We ran GW (G0W0 from r²SCAN) on orthorhombic BaSi2 (Pnma) (+3.6% biaxial strain in the (100) plane, other dimensions held) and found that its calculated Eg is 1.57 eV. Experiment gives unstrained BaSi2 (Pnma) a band gap of 1.24 eV (diffuse reflectance).
When PSO (I4/mmm) is calculated with GGA-PBEsol, the density of states N(E) averaged over approximately EF ± 0.2 eV is 0.121 states/eV per atom.
When IrAsTe (Pca21) (uniaxial [010] strain of -2.25%, laterally clamped) is calculated with r²SCAN (remark: doubtful), the hole eff. mass (directional harmonic avg.) is 0.336 m0.
We ran HSE on CsRbNaAs (P63mc) and found that its calculated Eg is 0.71 eV.
When Mg2CdHgTe4 (I-4) is calculated with TASK, the conduction-band effective mass is 0.25 m0.
When AsS (C2/c) (at p = 1.5 GPa) is calculated with HSE06+D3(BJ), the calculated minimum direct energy gap is 1.992 eV and the hole eff. mass (directional harmonic avg.) is 0.615 m0.
We ran r²SCAN on CoIrAl2 (I4/mmm) and found that its density of states N(E) averaged over approximately EF ± 0.2 eV is 0.410 states/eV per atom.
We ran optB86b-vdW on Ag2InSn (P21/m) and found that its density of states N(E) averaged over approximately EF ± 0.4 eV is 0.360 states/eV per atom.
We ran rev-vdW-DF2 on TiV3S5Te3 (P3m1) and found that its calculated Eg is 0.00 eV.
We ran GGA-PBEsol on CsK2MnO4 (I-42m) and found that its maximum atom-resolved spin moment is 1.398 Bohr magnetons.
When Ni3ZnAl2 (P4/mmm) is calculated with GGA-PBEsol, the density of states N(E) averaged over approximately EF ± 0.2 eV is 0.462 states/eV per atom.
We ran GGA-PBEsol on MoB-type WB (+1.5% strain applied along the [100] axis) and found that its density of states N(E) averaged over approximately EF ± 0.2 eV is 0.298 states/eV per atom, its strain energy per atom is 2.865 meV atom⁻¹ and its uniaxial stress (tension positive) is 6.134 GPa.